First-principles data

Crystal, Symmetry, System, observed, Theory, Remark, Result
tetragonal Sn₂ZnHgAs₄, I4̄, -, -, mBEEF, doubtful: it includes the strain energy of another functional's geometry, formation energy from the elements -0.14 eV atom⁻¹
hexagonal SnHgYb, P6₃mc, +1% equibiaxial strain in (0001), -, HSE06 hybrid DFT, -, average volume per atom 26.8 A^3/atom
cubic ordered CoSi₁.₅Ge₀.₅, Pn3̄m, -, -, DFT (PBEsol), -, B0 183 GPa
rhombohedral SrRaSTe, R3m, "uniaxially strained by +3% along [0001], zero transverse strain", -, HSE06 hybrid DFT, -, computed lowest direct band-gap energy E_dir 2.875 eV
orthorhombic NiCaOS, Cmc2₁, -, -, DFT (PBEsol), -, D(E) averaged from about 0.4 eV below to about 0.4 eV above EF 0.867 states/eV per atom; maximum phonon frequency at Γ (simulation cell) 518.6 cm⁻¹
orthorhombic VW₃C₄, Pmm2, -, -, DFT (PBEsol), -, Debye temperature from elastic wave velocities 648.7 K
2H-tungsten diselenide, P6₃/mmc, +4.5% equibiaxial strain in (0001), -, optB88-vdW, -, strain-induced change in total energy 53.11 meV/atom; average in-plane stress (tensile positive) 8.234 GPa
cubic AlRuBa₂O₆, Fm3̄m, -, -, r2SCAN meta-GGA, not the ground state, total magnetic moment per atom 0.30 μ_B/atom
MoPt2-type Pt₂W, -, +2% equibiaxial strain in (001), -, HSE12, -, D(E) averaged from about 0.2 eV below to about 0.2 eV above EF 0.385 states/eV per atom; mean Fermi speed 7.559 10⁵ m/s; strain-induced change in total energy 23.60 meV/atom; average in-plane stress (tensile positive) 12.19 GPa
cubic Cu₇V, Fm3̄m, -, -, HSE06 hybrid DFT, -, average volume per atom 12.6 A^3/atom
tetragonal Ru₂TaSi, P4/mmm, -, -, DFT (PBEsol), -, lowest optical-branch frequency at the BZ center (negative for an imaginary mode) 131.6 cm⁻¹
cubic SnHf₃O₈, P4̄3m, -, -, r²SCAN-L, -, average volume per atom 11.0 A^3/atom
HgCdSe2, P3m1, -, -, PET-OMAD-S (machine-learned potential), -, formation energy from the elements -0.38 eV atom⁻¹
rhombohedral gallium(II) sulfide, R3̄m, strained +0.75% in shear between [112̄0] and [0001], -, PET-OMat-S+D3(BJ) (machine-learned potential), -, lowest optical-branch frequency at the BZ center (negative for an imaginary mode) 64.91 cm⁻¹
Y2ScInN4, Pmmm, -, -, DFT (PBEsol), without LO-TO splitting, ω_max(Γ) 591 cm⁻¹
tetragonal cadmium tin arsenide, P4̄m2, -, "CdSnAs2 (I-42d): thermal conductivity 7.5 W/(m K) (polycrystal, 300 K), thermal conductivity 4 W/(m K) (298 K)", DFT (PBEsol), -, "lowest optical-branch frequency at the BZ center (negative for an imaginary mode) 42.61 cm⁻¹; mean κ_lat (T = 300 K) 8.680 W m-1 K-1; lattice contribution to the thermal conductivity normal to the c axis at 300 K 9.137 W m-1 K-1; lattice thermal conductivity parallel to c (300 K) 7.766 W m-1 K-1; isotopically pure lattice thermal conductivity κ_pure at 300 K, averaged over x, y and z 8.897 W m-1 K-1"